crystal & space group & system & theory & remark & V/N [Å³ per atom] & experimental value \\
\hline
Zr2GeSiO8 & R3m & at 3 GPa & PET-OMat-S (machine-learned potential) & - & 24.2 & - \\
NiAs-type SnCu & P63/mmc & +0.75% uniaxial strain along [0001] & DFT-PBEsol & - & 18.4 & unstrained SnCu (P63/mmc): volume = 19.33 Å³/atom (diffraction) \\
α-quartz SiO2 & P3221 & +1.5% uniaxial strain along [0001] & DFT-PBEsol & - & 13.1 & unstrained SiO2 (P3221): volume = 12.55 Å³/atom (diffraction) \\
CaCoNiP2 & I-4m2 & - & AM05 & - & 13.7 & - \\
YB6 & Pm-3m & +2.25% biaxial strain in the (111) plane & DFT-r2SCAN & - & 10.0 & - \\
AlSc3O6 & R3 & -1.5% uniaxial strain along [0001] & rigid-ion Morse (force field) & - & 10.8 & - \\
HfWCSi & R3m & +0.8% biaxial strain in the (0001) plane & PET-MAD-S 1.6 (machine-learned potential) & - & 14.2 & - \\
CuCrS2 & R3m & - & PET-OMat-S (machine-learned potential) & - & 16.4 & volume = 16.35 Å³/atom (diffraction) \\
zinc-blende ZnO & - & - & DFT-r2SCAN & - & 11.8 & ZnO (P63mc): volume = 11.90 Å³/atom (298 K, diffraction) \\
ZrTi3O8 & P2/m & -3% biaxial strain in the (100) plane & rigid-ion Morse (force field) & - & 10.7 & - \\
RuPdNi2Ge4 & Pm & -2.25% biaxial strain in the (001) plane & PET-OMat-S (machine-learned potential) & - & 14.5 & - \\
SnSiO4 & P21/c & +2.4% biaxial strain in the (001) plane & DFT-r2SCAN & - & 10.1 & - \\
2H-WTe2 & - & - & rev-vdW-DF2 & - & 25.5 & - \\
ZrTiH2 & Pmmm & +3% uniaxial strain along [010] & AM05 & - & 11.4 & - \\
FeSn2 & Fmmm & +2% uniaxial strain along [001] & CHGNet 0.3.0 (machine-learned potential) & - & 19.5 & unstrained FeSn2 (I4/mcm): volume = 18.97 Å³/atom (diffraction) \\
cubic Laves phase SrPt2 & - & - & DFT-PBEsol & - & 19.4 & - \\
Mg5LaY4 & P4/mmm & -1.5% uniaxial strain along [100] & optB88-vdW & - & 27.5 & - \\
B2 TiZn & - & - & DFT-PBE & - & 15.6 & - \\
Na2GeO3 & Cmc21 & at 5 GPa & AM05 & - & 13.0 & Na2GeO3 (Cmc21) at ambient pressure: volume = 13.83 Å³/atom (diffraction) \\
ZrHfN2 & P4/mmm & - & DFT-PBE & - & 11.8 & - \\
Si3P4 & P63/m & - & PET-OMAD-S (machine-learned potential) & - & 21.2 & - \\
CsSnBr2I & Amm2 & -2% uniaxial strain along [001] & DFT-PBEsol & - & 40.6 & - \\
ZnC2Se2 & Pc & - & PET-MAD-S 1.6 (machine-learned potential) & - & 15.7 & - \\
Zn2SnGeN4 & Pc & - & DFT-PBE & - & 12.8 & - \\
HfZrO4 & P21 & - & SevenNet-l3i5 (machine-learned potential) & - & 12.0 & - \\
Ag2CuIn & I-4m2 & - & AM05 & - & 16.4 & - \\
La2ZrTiO7 & Cmc21 & - & DFT-PBEsol & - & 13.5 & - \\
GeSiO4 & C2/m & at 3 GPa & rigid-ion Morse (force field) & - & 8.8 & - \\
TaMoS2Se2 & P-6m2 & -3% biaxial strain in the (0001) plane & PBE+D3(BJ) & - & 18.3 & - \\
ZrVC2 & P4/mmm & +1.5% biaxial strain in the (001) plane & DFT-r2SCAN & - & 11.4 & - \\
Mo3AlC2 MAX phase & - & - & DFT-PBEsol & - & 12.2 & - \\
3R-MoSe2 & R3m & -1.5% biaxial strain in the (0001) plane & GFN1-xTB (tight binding) & doubtful: it relaxed to a cell whose proportions differ from the given one's by over 8% & 19.7 & - \\